Calculated properties

LiZn3 in Pm-3m
functional: DFT-r2SCAN
density: 6.02 g/cm³
energy above competing phases: 47 meV/atom
cohesive energy: 1.62 eV/atom
states at Fermi level: 0.28 per eV per atom

Tm2O2Se in P-3m1
functional: DFT-r2SCAN
remark: 4f moments left out
magnetic moment: 0.00 μB per atom

CsYTa₂O₇ in #123
functional: DFT-r2SCAN
computed band gap: 2.50 eV

La₂MnPoO₆ in #225
functional: PBE+U
largest atomic moment: 3.92 μB
magnetisation: 0.38 T
size of the spin polarisation at Fermi level: 66 %
lead of parallel spins over the best other order: 40 meV per magnetic atom

NaCr4VS8 in Cm
functional: DFT-r2SCAN
density: 3.48 g/cm³
cohesive energy: 4.22 eV/atom

copper disulphide in #205
functional: r2SCAN+rVV10
formation energy: -0.21 eV per atom

OsB in P63/mmc
functional: DFT-r2SCAN
bulk modulus: 356 GPa
expt.: OsB (P-6m2): bulk modulus = 431 GPa (powder)

PbAuF8 in P1, no spin
functional: DFT-r2SCAN
density: 5.92 g/cm³
cohesive energy: 2.84 eV/atom

P₂S₆Br₂ in #41
functional: r2SCAN+D4
volume: 32.4 Å³ per atom

LiTlF4 in P21212
functional: DFT-PBE
magnetic moment: 0.00 μB per atom

KLa2CuS4 in C2/m
functional: DFT-r2SCAN
density: 3.98 g/cm³
energy above competing phases: 54 meV/atom
cohesive energy: 4.95 eV/atom

Cs₂FeInF₆ in #225
functional: r2SCAN+U
density: 4.75 g/cm³
energy above competing phases: 95 meV/atom

Li₂FeH₅ in #63
functional: DFT-PBE
largest atomic moment: 0.83 μB
magnetisation: 0.22 T
size of the spin polarisation at Fermi level: 90 %
lead of parallel spins over the best other order: 1 meV per magnetic atom

Rb₂GeTeO₆ in #146
functional: AFQMC on cohesion (with the RPA's size correction)
cohesive energy by AFQMC: 4.07 eV per atom
share of the cohesive energy that comes from correlation: 53 %

TiMnPt in #129
functional: DFT-r2SCAN
remark: the magnetic order is undecided
magnetic moment: 0.15 μB per atom

KGaF4 in Cmcm
functional: DFT-r2SCAN
bulk modulus: 54 GPa